Calculated properties

Q: What does WC give for tetragonal TlInTe2 (I4/mcm) (at 6 GPa)?
A: The average volume per atom is 27.0 Å3/atom.
As measured, TlInTe2 (I4/mcm) at ambient pressure has a volume of 32.38 Å³/atom (diffraction).

Q: What does MACE-MPA-0 (machine-learned potential) give for Ba2LaNdN2 (P4mm)?
A: The average volume per atom is 34.1 Å3/atom.

Task: estimate the PET-OMat-S (machine-learned potential) result for Zr2AuZn (Pmmm).
Answer: average volume per atom 19.2 Å3/atom

Q: What does HSEsol+SOC give for Nb2VBi (P4/mmm)?
A: The average volume per atom is 17.9 Å3/atom.

Task: estimate the r²SCAN result for MgCd2S3 (Immm).
Answer: average volume per atom 19.5 Å3/atom

Q: What does GGA-PBEsol give for HfZrHgIn (I4/mmm) (at 15 GPa)?
A: The average volume per atom is 18.6 Å3/atom.

Q: What does r²SCAN give for Pd3B (P6_322)?
A: The average volume per atom is 13.3 Å3/atom.
Experiment gives Pd3B (Pnma) a volume of 12.49 Å³/atom (diffraction).

Q: What does rVV10 give for Hf2TiSe3Te3 (P3m1)?
A: The average volume per atom is 27.5 Å3/atom.

Task: estimate the r²SCAN+rVV10+SOC result for Ag3Pt5 (Amm2).
Answer: average volume per atom 15.7 Å3/atom

Task: estimate the SOGGA result for ZrTaRu (I4mm).
Answer: average volume per atom 17.2 Å3/atom

Task: estimate the HSE result for Al4GaN3O3 (Pmm2).
Answer: average volume per atom 11.5 Å3/atom

Q: What does HSE06+D3(BJ) give for ZrVI6 (P-31m) (at 4 GPa) (remark: not the ground state)?
A: The average volume per atom is 30.2 Å3/atom.

Q: What does GGA-PBEsol give for Al3BAs2P2 (Fmm2)?
A: The average volume per atom is 19.0 Å3/atom.

Q: What does GGA-PBEsol give for LiNbOsSn (F-43m)?
A: The average volume per atom is 15.6 Å3/atom.

Q: What does LDA give for CsTlAg2Br3Cl (P1)?
A: The average volume per atom is 30.8 Å3/atom.

Task: estimate the HSE result for CdZn3S3Te (P3m1) (-1.5% uniaxial strain along [1-100]).
Answer: average volume per atom 23.4 Å3/atom